Simulation summary

| crystal | symmetry | case | method | remark | result | measured |
|---|---|---|---|---|---|---|
| AgAlO2 | P63/mmc | (10-10) surface, 10.0 Å film | AM05 | - | electron affinity 4.0 eV | - |
| Al$_{4}$SrBaS$_{8}$ | C222 | - | DD-r²SCANH | - | calculated band gap 5.6 eV | - |
| GaIr$_{2}$Ti | I4/mmm | - | optPBE-vdW | doubtful: it includes the strain energy of another functional's geometry | formation energy -0.8 eV/atom | - |
| (010)-oriented Ga$_{2}$InP$_{2}$Sb surface | Cm | 4.1-Å-thick slab | sX-LDA | - | calculated smallest direct gap 2.105 eV | - |
| (010)-oriented Al$_{4}$Ni$_{2}$HfY surface | Amm2 | 4.1-Å-thick slab | HSE | doubtful: it includes the strain energy of another functional's geometry | surface energy 1.8 J/m2 | - |
| Ru3RhAl4 | I4/mmm | - | r²SCAN | - | lattice constant a 4.209 Å; lattice constant c 11.95 Å | - |
| CaPd4Al6 | P-6m2 | neutral Pd vacancy (9-fold site), 33-atom cell | r²SCAN | - | density of states within about 0.4 eV of the Fermi level 0.328 states/eV per atom | - |
| MgZn3Sn2O8 | C2/m | neutral Sn vacancy, 28-atom cell | mBEEF | - | calculated widest gap near the Fermi level 1.438 eV; calculated gap between filled and empty levels 0.000 eV | - |
| A15 AuTa$_{3}$ | Pm$\bar{3}$n | substitutional vanadium impurity at the gold site, V doping level: 6.25% | TM | - | density of states within about 0.4 eV of the Fermi level 1.033 states/eV per atom | - |
| Pd$_{3}$Te$_{3}$Se | Cm | - | HISS | - | calculated band gap 0.0 eV | - |
| ZnKSb | P$\bar{6}$m2 | - | r²SCAN+SOC | - | volume 32 Å³/atom | ZnKSb (P63/mmc): volume 31.24 Å³/atom (diffraction) |
| Y$_{2}$SSeH$_{2}$ | P$\bar{3}$m1 | - | PET-OMAD-S (machine-learned potential) | - | formation energy -1.6 eV/atom | - |
| (100)-oriented Ga$_{2}$Zn$_{3}$Ag$_{2}$ surface | C2/m | 17.3-Å-thick slab | GGA-PBEsol | - | surface energy 1.0 J/m2 | - |
| Al$_{2}$B$_{3}$As$_{3}$Sb$_{2}$ | C2 | substitutional tin impurity at the aluminum site (site 2 of 2), substitution level 1/10 | r²SCAN | - | substitution energy 2.0 eV | - |
| hexagonal Pt$_{3}$Zr | - | - | HSE | doubtful: it includes the strain energy of another functional's geometry | formation energy -1.2 eV/atom | formation enthalpy -552 kJ/mol (298 K) |
| LaVO3 | Pnma | - | GGA-PBEsol | not the ground state | magnetic moment 0.4 μB/atom | - |